Calculated properties

1. HfZr2CrC4 [C2/m], lattice parameters set to HfTi2CrC4 values: DFT-HSE06 calculated E_gap 0.00 eV
2. TiPdGe [Pnma]: DFT-r2SCAN volume 15.5 Å3/atom; vs measured: TiPdGe (P-62m): volume 15.52 Å³/atom (293 K, diffraction)
3. LaAu4Al3 [P4/mmm]: DFT-HSE06 electronic density of states near the Fermi level (within about 0.2 eV) 0.408 states/eV per atom
4. PbZn7S7Se [P3m1]: PBEsol+D3(BJ) CBM effective mass 0.91 m₀
5. L12 Ag3In, uniaxial [110] strain of +2.4%, laterally clamped: DFT-PBEsol calculated E_gap 0.00 eV
6. ScTi2Cr3 [P4/mmm]: DFT-PBEsol (remark: doubtful) lattice constant a 3.088 Å, unit-cell parameter c 9.427 Å, calculated density 5.480 g/cm^3, average nearest-neighbor distance 2.657 Å, shortest Cr–neighbor distance in the first coordination shell 2.606 Å, distance from chromium to the furthest atom in its first coordination sphere 3.088 Å
7. Ba2FeNbO6 [P4/mmm], P4/mmm site ordering, fraction of unlike pairs = 67%: DFT-HSE06 net magnetic moment μ 0.50 μ_B/atom
8. WCrOs [Imma]: MS-B86bl electronic density of states near the Fermi level (within about 0.2 eV) 0.835 states/eV per atom
9. C10H6Br2AuI4N2 [P-1]: HSE06+D3(BJ) (remark: doubtful: it includes the strain energy of another functional's geometry) heat of formation 0.03 eV/atom
10. UNi2B2C [I4/mmm], +2.25% uniaxial strain along [110]: BEEF-vdW net magnetic moment μ 0.00 μ_B/atom
11. Ni5AgIn9 [P31m]: DFT-HSE06 heat of formation -0.21 eV/atom
12. C4H6Cl10Ge4 [P-1]: rVV10 volume 19.0 Å3/atom
13. CSe2 [Pna21]: LAK (remark: doubtful: it includes the strain energy of another functional's geometry) relative total energy (Pnma phase taken as zero) 3.97 meV/atom
14. L12 TiCo3 [Pm-3m], -1.5% [111] uniaxial strain: DFT-PBEsol (remark: doubtful) volume 10.9 Å3/atom; vs measured: unstrained TiCo3 (Pm-3m): volume 11.80 Å³/atom (diffraction)
15. MnOs6Ga [P-6m2]: DFT-HSE06 calculated E_gap 0.00 eV
16. HfZn3AlGa2 [P1]: r2SCAN+SOC (remark: doubtful: it includes the strain energy of another functional's geometry) heat of formation -0.18 eV/atom
17. Nb5Ag [Cmmm], uniaxial [001] strain of +1.6%, laterally clamped: DFT-r2SCAN calculated E_gap 0.00 eV
18. C8H5ClN4 [P-1]: r2SCAN+D3(BJ) distance from carbon to the furthest atom in its first coordination sphere 1.472 Å
19. Hf5Ga4 [P6_3/mcm]: optB88-vdW electronic density of states near the Fermi level (within about 0.4 eV) 0.855 states/eV per atom
20. SrLa2Se2F4 [I4/mmm], lattice parameters set to SrLa2S2F4 values: DFT-PBEsol average nearest-neighbor distance 2.582 Å, average distance from the Se site to its 9 nearest neighbors 3.084 Å
21. Si2BiO3 [Cmcm]: r2SCAN+rVV10 calculated density 4.740 g/cm^3, average nearest-neighbor distance 1.769 Å, lattice constant a 9.543 Å, cell parameter along the b axis 11.23 Å, unit-cell parameter c 4.095 Å, average Si-site bond length (first coordination sphere) 1.567 Å
22. CuPt-ordered In2AsSb [R3m], P = 4 GPa: DFT (LDA) electronic density of states near the Fermi level (within about 0.2 eV) 0.036 states/eV per atom
23. SrVF6 [R-3m], ↑↓↑↓ spin stacking of (10-10) planes: DFT-r2SCAN maximum spin magnetic moment on a single atom 0.960 Bohr magnetons
24. LaCrCl2F4 [I4/mmm]: r2SCAN+rVV10 volume 22.7 Å3/atom